HSE06 run on WHf2Se3Te3 (space group Cm), at 4 GPa finished: theoretical band gap = 0.00 eV
HSE06+D3(BJ) run on hexagonal Sb2Te (space group P-3m1), +3% uniaxial strain along [11-20], other dimensions held finished: theoretical band gap = 0.00 eV
LDA run on triclinic Cd₂As₂O₇ (space group P1̄, no. 2), using the Mg₂As₂O₇ cell parameters finished: theoretical band gap = 1.91 eV
HSEsol run on tetragonal MgZnSnAl₂ (space group I4mm, no. 107) finished: theoretical band gap = 0.00 eV
HSEsol run on tetragonal CaAl₂ZrO₆ (space group P4/mmm, no. 123), using the SrAl₂ZrO₆ cell parameters finished: theoretical band gap = 3.02 eV
DD-RSH-CAM run on beta-NaFeO2-type MgSiN₂, +1.6% axial strain along [001] at fixed cross-section finished: theoretical band gap = 6.26 eV; vs observed: unstrained MgSiN2 (wurtzite-type superstructure, orthorhombic, Pna21): band gap = 5.6 eV (powder, X-ray absorption and emission spectroscopy)
HSE06 run on CdHgOTe (space group P-4), -1.5% biaxial strain in the (001) plane finished: theoretical band gap = 0.00 eV
SOGGA11-X run on monoclinic C₄OS₅ (space group Pc, no. 7), P = 2 GPa finished: theoretical band gap = 3.84 eV
HSE06 run on rhombohedral Pb₃HgZn₃S₇ (space group R3m, no. 160), using the Cd₃HgZn₃S₇ cell parameters finished: theoretical band gap = 1.38 eV
HSE06+D3(BJ) run on Ge2H2Cl4 (space group P21/c) finished: theoretical band gap = 5.39 eV
PBEsol run on TiPd7 (space group P-6m2) finished: theoretical band gap = 0.00 eV
LAK run on tetragonal GaBSi₄Sb₂ (space group I4̄, no. 82) finished: theoretical band gap = 0.26 eV
HSE06 run on tetragonal Ti₂RhNiAg₂Al₂ (space group P4̄m2, no. 115) finished: theoretical band gap = 0.00 eV
HSE06 run on hexagonal Co₃Si (space group P6₃/mmc, no. 194), +3% axial strain in the [0001] direction finished: theoretical band gap = 0.00 eV; vs observed: unstrained Co3Si (phase not stated): band gap = 0 eV (metallic, no gap)
PBEsol run on Nb15V (space group Cmmm), +2.25% shear strain between [001] and [100] finished: theoretical band gap = 0.00 eV
HSE06 run on trigonal Zn₈S₅Se₂Te (space group P3m1, no. 156), (0001) in-plane biaxial strain of -0.75% finished: theoretical band gap = 1.13 eV
N12-SX run on monoclinic Sn₃Se₄ (space group P2₁/c, no. 14) finished: theoretical band gap = 0.00 eV
r2SCAN-L run on tetragonal RhPdIn₂ (space group P4/mmm, no. 123), P4/mmm configuration 1 prior to optimization finished: theoretical band gap = 0.00 eV
PBEsol+DMFT run on tetragonal VFe₂Ni₃ (space group P4/mmm, no. 123), (001) in-plane biaxial strain of +1.6% finished: theoretical band gap = 0.00 eV
r2SCAN+rVV10 run on hexagonal YPd₂Mg₃ (space group P6/mmm, no. 191) finished: theoretical band gap = 0.00 eV
LDA run on ZrSe2O6 (space group P-3m1), -3% biaxial strain in the (0001) plane finished: theoretical band gap = 3.62 eV
N12-SX run on monoclinic Mg₂CdI₆ (space group C2/m, no. 12) finished: theoretical band gap = 3.38 eV
GAM run on Sc2AsSb (space group R-3m) finished: theoretical band gap = 0.00 eV
DD-PBE0 run on alpha-N (space group Pa3̄, no. 205), P = 2 GPa finished: theoretical band gap = 13.40 eV; vs observed: N2 (Pa-3): optical gap = 8.5 eV (film, 6 K, VUV absorption)